DFT results

[DD-r2SCANH] Sr3Pb5O8 in I4mm, no. 107, keeping the Ba3Pb5O8 lattice: theoretical lowest direct band-gap energy E_dir = 3.310 eV, median optical excitation energy = 6.480 eV
[mBJ] BeCd3Te4 in I-42m, no. 121, +3.38% shear, axes [100] and [001]: theoretical lowest direct band-gap energy E_dir = 2.031 eV
[LDA] GeI3 in R-3, no. 148, under 4 GPa pressure: theoretical lowest direct band-gap energy E_dir = 1.405 eV
[HSE06+D3(BJ)] WMoS4 in Cmm2, no. 35: theoretical lowest direct band-gap energy E_dir = 2.218 eV [measured: WMoS4 (alloy, P63/mmc): smallest direct gap = 1.85 eV (photoluminescence)]
[r2SCAN] Cd5Mg2Se7 in R3m, no. 160: theoretical lowest direct band-gap energy E_dir = 1.359 eV
[HSE06] GaInPAs in Pmm2, no. 25: theoretical lowest direct band-gap energy E_dir = 1.137 eV
[r2SCAN] Zn3Al2O6 in R3m, no. 160: theoretical lowest direct band-gap energy E_dir = 2.235 eV
[HSE06] Mg2Sn2P3As in C2: theoretical lowest direct band-gap energy E_dir = 1.886 eV, isotropic shear modulus μ (Hill approximation) = 28.75 GPa, E_VRH = 74.49 GPa, isotropic Poisson ratio (VRH) = 0.296, longitudinal sound velocity vl (polycrystalline) = 5.186 km/s, polycrystalline transverse sound velocity = 2.794 km/s
[HSE06] monoclinic Cu2SiS3, +5.4% shear, axes [100] and [010]: theoretical lowest direct band-gap energy E_dir = 2.489 eV, hole effective mass (harmonic mean over directions) = 0.768 m0, E(ε) − E(0) = 6.207 meV atom⁻¹, τ_shear = 2.056 GPa [measured: unstrained Cu2SiS3 (Cc): band gap = 2.56 eV (powder)]
[HSE06] NaAu3ZrTe4 in P-42m, no. 111, -1.2% (100) biaxial strain: theoretical lowest direct band-gap energy E_dir = 1.431 eV, hole effective mass (harmonic mean over directions) = 0.524 m0, E(ε) − E(0) = 1.757 meV atom⁻¹, mean biaxial stress (tension positive) = -0.772 GPa
[GW (G0W0@PBEsol)] Sr4MgZnSb4 in Cm, no. 8, -1.5% (001) biaxial strain: theoretical lowest direct band-gap energy E_dir = 1.307 eV
[HSE06] SiC2N4 in Pn-3m, no. 224, +1.2% (111) biaxial strain: theoretical lowest direct band-gap energy E_dir = 5.582 eV, median optical excitation energy = 7.964 eV, E(ε) − E(0) = 0.100 meV atom⁻¹, mean biaxial stress (tension positive) = -0.010 GPa
[HSE06] Mg2BeCd3Te6 in P3m1, no. 156, biaxially strained by -1.5% in the (0001) plane, cell otherwise fixed: theoretical lowest direct band-gap energy E_dir = 2.015 eV, hole effective mass (harmonic mean over directions) = 0.346 m0, E(ε) − E(0) = 4.628 meV atom⁻¹, mean biaxial stress (tension positive) = -1.445 GPa
[evGW0@r2SCAN] ZrAs2O6F2 in P-3m1, no. 164, [0001] axis strained uniaxially by -1.2%: theoretical lowest direct band-gap energy E_dir = 7.286 eV
[vdW-DF-cx] NaCu3ZrSe2S2 in Cmm2, no. 35: theoretical lowest direct band-gap energy E_dir = 1.776 eV
[HSE06] Rb2Na3Br5 in C2/m, -1% uniaxial strain along [001]: theoretical lowest direct band-gap energy E_dir = 5.151 eV
[TPSSh] Cd5BeS3Te3 in Cm, no. 8: theoretical lowest direct band-gap energy E_dir = 1.549 eV
[HSE06] Mg4CdTe5 in P3m1: theoretical lowest direct band-gap energy E_dir = 2.457 eV
[GLLB-SC] PS2 in C2/m, no. 12: theoretical lowest direct band-gap energy E_dir = 2.202 eV
[LDA] Sr2CdO2I2 in C2/m, no. 12, keeping the Sr2ZnO2I2 lattice: theoretical lowest direct band-gap energy E_dir = 3.170 eV
[PBEsol] BaTiAs2O8 in C2/m, no. 12: theoretical lowest direct band-gap energy E_dir = 2.478 eV
[WC] SnPtO4 in P2/m, no. 10: theoretical lowest direct band-gap energy E_dir = 1.146 eV
[HSE06+D3] ZrSnS2Se2 in P-3m1, on the lattice of TiSnS2Se2: theoretical lowest direct band-gap energy E_dir = 1.645 eV
[HSE06] Mg2SnCdSe4 in C2/m, +1.5% biaxial strain in the (010) plane, other dimensions held: theoretical lowest direct band-gap energy E_dir = 2.119 eV, E(ε) − E(0) = 4.360 meV atom⁻¹, mean biaxial stress (tension positive) = 2.071 GPa